Calculated properties

Compound; Space group; Case; expt.; Functional; Remark; Result
ferroelectric LN; -; at 16 GPa; -; DFT-PBE; doubtful; directionally averaged hole effective mass (harmonic mean) 1.713 m₀
Sn2GeSi; P-4m2; +1.2% biaxial strain in the (001) plane; -; B3PW91; -; calculated bandgap energy 0.16 eV
boron nitride; P6̄m2; -; optical gap 6.04 eV (deep-UV cryogenic micro-photoluminescence of the exciton); DFT (LDA); -; calculated bandgap energy 4.19 eV
cadmium(II) telluride; P6₃/mmc; -; -; DFT-PBE; -; "near-Fermi-level density of states (DOS, window half-width ≈ 0.2 eV) 0.210 states/eV per atom; mean carrier speed at the Fermi energy 4.539 10⁵ m/s; relative energy vs. the wurtzite polymorph 199.9 meV/atom"
InScN₂; R3m; -; -; DFT-r2SCAN; -; CBM effective mass 0.22 m₀
Ta₂MoCN₂; Amm2; -; -; DFT (LDA); -; near-Fermi-level density of states (DOS, window half-width ≈ 0.2 eV) 0.178 states/eV per atom
AlBN₂; Cm; -; -; rev-vdW-DF2; -; "Voigt–Reuss–Hill shear modulus 95.46 GPa; Young's modulus (Voigt–Reuss–Hill average) 249.4 GPa; ν_VRH 0.307; longitudinal acoustic velocity (polycrystalline average) 10.68 km/s; transverse sound velocity vt of the polycrystalline aggregate 5.638 km/s"
Rb₃KF₄; Pm3̄m; -; -; rSCAN; -; CBM effective mass 0.49 m₀
ZrMoN; P3m1; -; -; DFT-r2SCAN; -; heat of formation -0.81 eV atom⁻¹
WSiC2; R3m; -; -; DFT-PBEsol; without LO-TO splitting; highest-frequency Γ mode without LO–TO splitting 781 cm-1
lithium calcium germanate; I4̄2m; -; -; DFT-r2SCAN; -; calculated Eg^dir 5.122 eV
cubic perovskite CsHgF₃; -; -; -; LDA+SOC; doubtful; directionally averaged hole effective mass (harmonic mean) 0.830 m₀
MgGeO2; R-3m; -; -; DFT-PBEsol; -; CBM effective mass 0.51 m₀
CsCl-type LaCd; Pm3̄m; at 1 GPa; -; PET-OMAD-S (machine-learned potential); without LO-TO splitting; highest-frequency Γ mode without LO–TO splitting 104 cm-1
rock salt titanium mononitride; -; at 5 GPa; -; DFT-r2SCAN; -; "near-Fermi-level density of states (DOS, window half-width ≈ 0.2 eV) 0.401 states/eV per atom; mean carrier speed at the Fermi energy 7.393 10⁵ m/s"
zinc blende ZnO; -; -2% uniaxial strain along [001]; unstrained ZnO (P63mc): volume 11.90 Å³/atom (293 K, diffraction); DFT-PBEsol; -; V/N 11.7 Å^3/atom
AlBNP; P3m1; +1% uniaxial strain along [11-20], other dimensions held; -; DFT (LDA); -; CBM effective mass 0.43 m₀
L10 titanium monoaluminide; -; 1 + 1 superlattice; TiAl (phase not stated): band gap 0 eV (metallic, no gap); DFT-PBEsol; -; calculated bandgap energy 0.00 eV
zinc silicon nitride; R3̄m; -; -; DFT-PBEsol; -; K0 253 GPa
NaZnGe; P4/nmm; -; -; PET-OMat-S (machine-learned potential); -; "c44 19.76 GPa; ν_VRH 0.253; longitudinal acoustic velocity (polycrystalline average) 3.777 km/s; transverse sound velocity vt of the polycrystalline aggregate 2.171 km/s; Debye temperature from elastic constants 259.7 K"
SrGaSiH; P3m1; -; -; PET-OMAD-S (machine-learned potential); without LO-TO splitting; highest-frequency Γ mode without LO–TO splitting 1082 cm-1
TaNbGe; P3m1; -; -; DFT-PBEsol; -; "near-Fermi-level density of states (DOS, window half-width ≈ 0.2 eV) 0.518 states/eV per atom; mean carrier speed at the Fermi energy 4.279 10⁵ m/s; Voigt–Reuss–Hill shear modulus 38.23 GPa; Young's modulus (Voigt–Reuss–Hill average) 106.6 GPa; c11 210.8 GPa; c12 127.6 GPa"
rutile-type iridium dioxide; -; -; resistivity 30 μΩ cm (295 K); DFT-PBEsol; -; ρ(300 K) 8.0 μΩ cm
Ir₂RhPt; I4/mmm; -; -; DFT-r2SCAN; -; Debye temperature from elastic constants 401.4 K